## CoPdPt [P3m1]
EAM (force field) results
atomic volume: 13.6 Å³/atom

## hexagonal WMoTe4 [P-6m2, no. 187]
PBE0 results
calculated E_g: 1.80 eV

## Ba2ZrHfO6 [P4/mmm]
LDA results
calculated direct gap E_g,dir: 3.341 eV

## Y3Si2F [P-4m2]
PBEsol results
enthalpy of formation: -1.15 eV atom⁻¹

## D022 TaNi3 [I4/mmm, no. 139]
PBE results
near-Fermi-level density of states (DOS, window half-width ≈ 0.2 eV): 0.373 states/eV per atom
avg. Fermi velocity v_F: 4.382 10⁵ m/s

## orthorhombic ZrSiO4 (zirconium silicate) [Cmmm, no. 65]
r2SCAN results
D_calc: 4.922 g/cm^3
average nearest-neighbor distance ⟨d_NN⟩: 1.849 Å
length of lattice vector a: 6.356 Å
lattice parameter b: 6.557 Å
c: 2.968 Å
mean distance between the zirconium site and the 6 closest atoms: 2.076 Å
expt.: ZrSiO4 (zircon, I41/amd): density 4.6 g/cm³ (298 K)

## cubic Fe3AlB [Pm-3m, no. 221]
PBEsol results
enthalpy of formation: -0.16 eV atom⁻¹

## trigonal InGa2P3 [P3m1, no. 156]
PET-OMAD-S (machine-learned potential) results
atomic volume: 21.9 Å³/atom

## tetragonal Zn4GeSi3N8 [P-4, no. 81]
PBE results
calculated direct gap E_g,dir: 3.118 eV

## tetragonal Sr2TiSnO6 [I4/m, no. 87]
PBEsol0 results
calculated direct gap E_g,dir: 5.191 eV

## Cs2KNiF5 [P4/mbm]
PBE+U results
calculated k-mesh bandgap (can be wider than the actual bandgap, values under 0.1 eV given as 0): 3.24 eV

## hexagonal MoSeTe [P63mc, no. 186]
PBE+D3(BJ) results
minimum optical phonon frequency ω_min at the Γ point (imaginary modes negative): 31.32 cm-1

## α-sodium hydroxide [Cmcm, no. 63], (001)-plane biaxial strain: +3%
r2SCAN results
length of lattice vector a: 3.471 Å
lattice parameter b: 11.28 Å
c: 3.331 Å
D_calc: 2.037 g/cm^3
average nearest-neighbor distance ⟨d_NN⟩: 1.407 Å
largest Na–ligand distance in the first coordination shell: 2.950 Å
expt.: NaOH (alpha, orthorhombic, Cmcm): a = 3.404 Å (300 K, Cmcm setting, synchrotron powder X-ray diffraction, on the paper's own axes); unstrained NaOH (Cmcm): density 2.03 g/cm³

## Li5PS4Cl2 [Amm2]
PBE results
atomic volume: 18.9 Å³/atom

## tetragonal LiLaCrO4 [P4/nmm, no. 129]
PBE+U results
highest spin magnetic moment among all atomic sites: 2.020 Bohr magnetons

## cubic Mn3HgTe4 [P-43m, no. 215], at a pressure of 2 GPa
PW91 results
calculated E_g: 0.00 eV